DFT results

Nd2Co2Al in Immm, at 20 GPa
functional: PBEsol
spin polarization near the Fermi level: 75.60 %
maximum site-projected spin moment: 2.833 Bohr magnetons

CuZrF6 in R-3
functional: r²SCAN
spin polarization near the Fermi level: -100 %
maximum site-projected spin moment: 0.809 Bohr magnetons

Rb2AgRuF6 in No. 225
functional: r²SCAN
spin polarization near the Fermi level: -100 %
maximum site-projected spin moment: 0.833 Bohr magnetons

CoNi5Cu4 in P4/mmm, -2.4% uniaxial strain along [100]
functional: r²SCAN
remark: doubtful
spin polarization near the Fermi level: -46.96 %

Ni2Cu3 in No. 71, under biaxial strain of +1% in the (100) plane
functional: SCAN+rVV10
remark: doubtful
spin polarization near the Fermi level: -56.85 %

In2CoAu3Sn3 in No. 156, in the unit cell of In2AgAu3Sn3
functional: PBEsol
remark: doubtful
spin polarization near the Fermi level: -58.99 %

SrCaFeGeO6 in No. 119
functional: PBEsol
remark: doubtful
spin polarization near the Fermi level: -39.79 %

Mg3CoO6 in No. 148, in the unit cell of Mg3IrO6
functional: r²SCAN
spin polarization near the Fermi level: -94.96 %
maximum site-projected spin moment: 1.634 Bohr magnetons

Co3Zn4 in R-3m
functional: LDA
spin polarization near the Fermi level: -56.47 %
maximum site-projected spin moment: 1.542 Bohr magnetons

CrPt9Ag2 in No. 123
functional: PBEsol
spin polarization near the Fermi level: 17.43 %

NiAgB2F8 in No. 164
functional: r²SCAN
spin polarization near the Fermi level: -77.02 %
maximum site-projected spin moment: 1.231 Bohr magnetons

La2Ni3MnGe4 in No. 115
functional: PBEsol
remark: doubtful
spin polarization near the Fermi level: 22.54 %

FePt6Ni in No. 123, under biaxial strain of +1% in the (001) plane
functional: PBEsol
remark: doubtful
spin polarization near the Fermi level: -24.31 %

Mn6NiBi2 in No. 189, under biaxial strain of -2% in the (10-10) plane
functional: rev-vdW-DF2
remark: doubtful
spin polarization near the Fermi level: 26.12 %

MoPt2Se4Te2 in Cm
functional: BEEF-vdW
spin polarization near the Fermi level: -11.74 %
maximum site-projected spin moment: 0.727 Bohr magnetons

MnRu5Si4 in No. 123
functional: r2SCAN+rVV10
remark: not the ground state; doubtful
spin polarization near the Fermi level: 55.20 %

CoNi3 in No. 187, under biaxial strain of +1.5% in the (0001) plane
functional: HSE06
spin polarization near the Fermi level: -54.24 %
maximum site-projected spin moment: 2.155 Bohr magnetons
observed: unstrained CoNi3 (alloy, Fm-3m): ordered moment 1.9 μB (for Co, neutron diffuse scattering)

CuGeF6 in No. 148
functional: r²SCAN
spin polarization near the Fermi level: -100 %
maximum site-projected spin moment: 0.814 Bohr magnetons

TiTe5 in No. 65
functional: PBEsol
spin polarization near the Fermi level: 26.61 %
maximum site-projected spin moment: 0.594 Bohr magnetons

FeIn4 in Im-3m
functional: HSE06
spin polarization near the Fermi level: -10.83 %
maximum site-projected spin moment: 3.097 Bohr magnetons

MnCo2Al in No. 131
functional: PBEsol
spin polarization near the Fermi level: 67.99 %
maximum site-projected spin moment: 2.653 Bohr magnetons
energy per atom referenced to the Fm-3m atomic arrangement: 47.74 meV/atom

MnFe8Pt2Pd in Amm2, +4.5% shear strain between [001] and [010]
functional: r²SCAN
remark: not the ground state
spin polarization near the Fermi level: -58.66 %
maximum site-projected spin moment: 3.857 Bohr magnetons
strain energy: -7.063 meV/atom
tangential stress: 0.771 GPa

NdAuAl in P-62m
functional: r²SCAN
spin polarization near the Fermi level: 60.69 %
maximum site-projected spin moment: 2.912 Bohr magnetons

Mn3Cr5Fe3Si5 in R3m, +3% biaxial strain in the (0001) plane, other dimensions held
functional: r2SCAN+rVV10
remark: doubtful
spin polarization near the Fermi level: 28.11 %
maximum site-projected spin moment: 3.143 Bohr magnetons